| Compound | Symmetry | System | Theory | Result | lab value |
|---|---|---|---|---|---|
| greenockite (cadmium monosulfide) | - | - | r2SCAN0 | theoretical widest gap near the Fermi level 3.229 eV; theoretical gap between filled and empty levels 3.229 eV | band gap 2.4 eV (bulk) |
| Ga2AlAs3 | #156 | neutral vacancy on the Al sublattice, 54-atom supercell | HSE06 hybrid DFT | theoretical widest gap near the Fermi level 0.629 eV; largest spin moment on one atom 0.268 μB | - |
| LiCaN | #62 | neutral vacancy on the Ca sublattice, 24-atom supercell | rSCAN | theoretical widest gap near the Fermi level 1.197 eV; theoretical gap between filled and empty levels 0.000 eV | - |
| α-Si3N4 | P31c | Ge substituting for Si (site 2 of 2), 1 in 12 | PBE0@PBE | theoretical widest gap near the Fermi level 6.551 eV; theoretical gap between filled and empty levels 6.551 eV | undoped Si3N4 (P31c): optical gap 5.6 eV (powder, diffuse reflectance edge) |
| SnSi5C6 | #157 | - | HSE06@PBE | theoretical widest gap near the Fermi level 3.353 eV; theoretical gap between filled and empty levels 3.353 eV | - |
| InGaAlP3 | #156 | substitutional Si impurity at the Al site (site 1 of 2), 1 in every 6 substituted | DFT-LDA | theoretical widest gap near the Fermi level 0.925 eV; theoretical gap between filled and empty levels 0.000 eV | - |
| bismuth oxyselenide | #139 | - | PBE+D3(BJ) | theoretical widest gap near the Fermi level 0.523 eV; theoretical gap between filled and empty levels 0.523 eV | - |
| NaSbSeTe | #160 | neutral Se-on-Sb antisite defect, 28-atom supercell | DFT (PBEsol) | theoretical widest gap near the Fermi level 0.321 eV; theoretical gap between filled and empty levels 0.000 eV | - |